DFT results

crystal & space group & case & measured & method & remark & result \\
\hline
NbWTe4 & - & two-dimensional crystal, +1% equibiaxial in-plane strain & - & DFT (PBE) & without LO-TO splitting & maximum zone-center phonon frequency (no LO-TO splitting) 254 cm⁻¹ \\
KPtS$_{6}$I & #149 & -1.5% biaxial strain in the (10-10) plane & - & r2SCAN meta-GGA & - & calculated E$_{g}$^dir 0.312 eV \\
MoFe$_{2}$Al & #225 & - & - & DFT (PBE) & not the ground state & mean atomic volume 13 Å^3/atom \\
Ru$_{3}$HgC & #221 & -3% uniaxial strain along [110] & - & r2SCAN meta-GGA & doubtful & total magnetic moment per atom 0.4 μB/atom \\
ZrNiSn half-Heusler & - & +1% biaxial strain in the (001) plane & unstrained ZrNiSn (F-43m): volume = 19.04 Å³/atom (diffraction) & DFT (PBEsol) & - & mean atomic volume 19 Å^3/atom \\
GeSi$_{7}$C$_{8}$ & #156 & +2% uniaxial strain along [0001] & - & PBE0@PBE & - & calculated E$_{g}$^dir 4.996 eV \\
ZnIn$_{2}$Se$_{4}$ & #39 & - & ZnIn2Se4 (I-4): band gap = 1.82 eV & HSE06@PBE & - & calculated band-gap energy 1.7 eV \\
GaYN$_{2}$ & #160 & - & - & DFT (PBEsol) & - & elastic stiffness coefficient c$_{13}$ 87.16 GPa; elastic stiffness coefficient c$_{33}$ 271.1 GPa; elastic stiffness coefficient c$_{44}$ 3.67 GPa; ν$_{H}$ 0.415 \\
beta-Li$_{3}$N & #194 & +2.25% biaxial strain in the (10-10) plane & unstrained Li3N (P6/mmm): static permittivity = 10.5 (in the basal plane, infrared reflectivity) & DFT-LDA & - & static relative permittivity 13 \\
NaTl3Li4S4 & P-43m & - & - & DFT (PBE) & - & CBM effective mass 0.51 m₀ \\
CuPt$_{7}$ & #225 & +0.5% uniaxial strain along [110] & - & DFT (PBE) & - & calculated band-gap energy 0.0 eV \\
K$_{5}$SeCl$_{3}$ & #189 & - & - & DFT-LDA & doubtful & harmonic mean of the directional hole effective masses 1.242 m₀ \\
BiRuO$_{3}$ & #160 & - & - & DFT (PBE) & - & lattice parameter a 5.782 Å; unit-cell parameter c 6.964 Å; theoretical density 8.845 g/cm³; average nearest-neighbour interatomic distance 2.067 Å \\
VMoO$_{5}$ & - & freestanding sheet, +2% uniaxial strain in its plane, at right angles to a shortest lattice vector, other dimensions held & - & r2SCAN meta-GGA & doubtful & maximum local spin moment 0.622 μB \\
HfZrTiGeO$_{8}$ & #82 & +0.75% uniaxial strain along [001] & - & DFT (PBEsol) & - & lattice parameter a 4.899 Å; unit-cell parameter c 10.51 Å; theoretical density 6.826 g/cm³; average nearest-neighbour interatomic distance 1.874 Å; shortest Ti nearest-neighbour distance 1.857 Å; distance from Ti to its farthest first-shell neighbor 1.857 Å \\
Ta2Nb3As5 & C2/m & at 3 GPa & - & r2SCAN meta-GGA & - & mean atomic volume 18 Å^3/atom \\